Computed values

SrIrAs in P6_3/mmc by HSE12s → density of states within about 0.2 eV of the Fermi level 0.661 states/eV per atom, shear modulus (Hill average) 35.80 GPa, Young's modulus (Hill average) 95.12 GPa, elastic constant C11 199.1 GPa, elastic constant C12 131.0 GPa, elastic constant C13 39.76 GPa
L12 Ti3Al in Pm-3m by r²SCAN → density of states within about 0.2 eV of the Fermi level 0.967 states/eV per atom, mean Fermi velocity 2.333 10⁵ m/s, shear modulus (Hill average) 72.95 GPa, Young's modulus (Hill average) 181.5 GPa, energy relative to the P63/mmc structure 29.88 meV/atom, Poisson's ratio (Hill average) 0.244 [experiment: Ti3Al (P63/mmc): shear modulus = 59 GPa, Poisson's ratio = 0.31 (polycrystal, 298 K); Ti3Al (α2, P63/mmc): Young's modulus = 145 GPa]
PdCuZn2 in P4/mmm by HLE17 → density of states within about 0.2 eV of the Fermi level 0.290 states/eV per atom, mean Fermi velocity 10.19 10⁵ m/s
PdAuCoSn2 in P3m1 by GGA-PBEsol → density of states within about 0.2 eV of the Fermi level 0.518 states/eV per atom, shear modulus (Hill average) 35.30 GPa, Young's modulus (Hill average) 97.40 GPa, elastic constant C11 184.3 GPa, elastic constant C12 122.4 GPa, elastic constant C13 92.35 GPa
HfAu3 in I4/mmm by r2SCAN+SOC → density of states within about 0.2 eV of the Fermi level 0.451 states/eV per atom, mean Fermi velocity 6.315 10⁵ m/s
Nd2AuZnSi2 in P-6m2, at 4 GPa by PBEsol+U → density of states within about 0.2 eV of the Fermi level 0.619 states/eV per atom, spin polarisation near the Fermi level 11.64 %, largest spin moment on one atom 2.955 μB
Cd2Cu2SiGe in P-6m2 by r²SCAN (remark: doubtful: it relaxed to a cell whose proportions differ from the given one's by over 8%) → density of states within about 0.2 eV of the Fermi level 0.422 states/eV per atom, shear modulus (Hill average) 8.67 GPa, Young's modulus (Hill average) 25.04 GPa, elastic constant C11 145.2 GPa, elastic constant C12 91.14 GPa, elastic constant C13 61.45 GPa
Ta2Al3 in P4/m by HISS+SOC → density of states within about 0.2 eV of the Fermi level 0.340 states/eV per atom
Cr2RhAu5 in I4/mmm by r2SCAN+rVV10 → density of states within about 0.2 eV of the Fermi level 0.545 states/eV per atom, spin polarisation near the Fermi level 72.26 %, largest spin moment on one atom 3.845 μB
Mg2Pt3Zn3 in Amm2 by r2SCAN+SOC → density of states within about 0.2 eV of the Fermi level 0.233 states/eV per atom
CdGeSe2 in P4/mmm by GGA-PBEsol → density of states within about 0.2 eV of the Fermi level 0.127 states/eV per atom, shear modulus (Hill average) 35.46 GPa, Young's modulus (Hill average) 90.85 GPa, elastic constant C11 116.9 GPa, elastic constant C12 63.95 GPa, elastic constant C13 28.67 GPa
Sr2ZnAl3 in Cm by GGA-PBEsol → density of states within about 0.2 eV of the Fermi level 0.437 states/eV per atom, shear modulus (Hill average) 33.39 GPa, Young's modulus (Hill average) 80.77 GPa, Drude plasma energy (mean over directions) 3.267 eV, resistivity times mean free path, ρλ (mean over directions) 23.18 10⁻¹⁶ Ω m², Poisson's ratio (Hill average) 0.209
CdZr2N in R-3m by HSE → density of states within about 0.2 eV of the Fermi level 0.353 states/eV per atom, mean Fermi velocity 5.272 10⁵ m/s
Ni5Ag in Cmmm, on the lattice of Ni5In by LDA → density of states within about 0.2 eV of the Fermi level 1.850 states/eV per atom, spin polarisation near the Fermi level -77.90 %, largest spin moment on one atom 0.559 μB
CaZnGe in P6_3/mmc, on the lattice of CaZnSi by r²SCAN → density of states within about 0.2 eV of the Fermi level 0.205 states/eV per atom, Drude plasma energy (mean over directions) 1.535 eV, Drude plasma energy (in the basal plane) 1.676 eV, Drude plasma energy (along c) 1.204 eV, resistivity times mean free path, ρλ (mean over directions) 88.80 10⁻¹⁶ Ω m², resistivity times mean free path, ρλ (in the basal plane) 88.95 10⁻¹⁶ Ω m²
Mo6GaSb in Pm-3 by HSE → density of states within about 0.2 eV of the Fermi level 0.420 states/eV per atom
Hf2N2Te in P6_3/mmc by GGA-PBEsol → density of states within about 0.2 eV of the Fermi level 0.105 states/eV per atom, shear modulus (Hill average) 69.53 GPa, Young's modulus (Hill average) 181.3 GPa, elastic constant C11 257.0 GPa, elastic constant C12 144.1 GPa, elastic constant C13 89.28 GPa
Ca2Ru in Fm-3m by SCAN → density of states within about 0.2 eV of the Fermi level 0.758 states/eV per atom, mean Fermi velocity 2.107 10⁵ m/s
YbRu2Si2 in I4/mmm by r2SCAN+rVV10 (remark: doubtful: the average over energy may be far from the value at the Fermi level itself, and can even change the other way) → density of states within about 0.2 eV of the Fermi level 2.233 states/eV per atom
Au6CdAg in Cmmm by rev-vdW-DF2 → density of states within about 0.2 eV of the Fermi level 0.283 states/eV per atom
Cu7Sn in Fm-3m by GGA-PBEsol → density of states within about 0.2 eV of the Fermi level 0.304 states/eV per atom
kotulskite (PdTe), -1.5% uniaxial strain along [0001] by r²SCAN → density of states within about 0.2 eV of the Fermi level 0.509 states/eV per atom, mean Fermi velocity 5.868 10⁵ m/s, energy relative to the unstrained cell 1.488 meV/atom, uniaxial stress, positive in tension -1.552 GPa
ZrNiCu4 in F-43m, on the lattice of ZrAuCu4 by GGA-PBEsol → density of states within about 0.2 eV of the Fermi level 0.466 states/eV per atom
Ca4GeP in P4/mmm by GGA-PBEsol → density of states within about 0.2 eV of the Fermi level 0.434 states/eV per atom, shear modulus (Hill average) 25.88 GPa, Young's modulus (Hill average) 64.59 GPa, elastic constant C11 75.97 GPa, elastic constant C12 36.82 GPa, elastic constant C13 15.88 GPa